Within r2SCAN meta-GGA, Ta4MoVC6 [C2/m, monoclinic] is found to have a formation enthalpy of -0.57 eV/atom.

monoclinic tungsten trioxide [P21/c, monoclinic] was studied in MS1 (remark: doubtful: it includes the strain energy of another functional's geometry), where its formation enthalpy equals -2.11 eV/atom. In experiments on it, the formation enthalpy is -842.9 kJ/mol, or -2.184 eV/atom.

YCuO3 [Pnma, orthorhombic] was studied in MACE-MPA-0 (machine-learned potential), where its formation enthalpy equals -2.17 eV/atom.

Within GGA-PBEsol, Ca2PdIn [P4/mmm, tetragonal] is found to have a formation enthalpy of -0.55 eV/atom.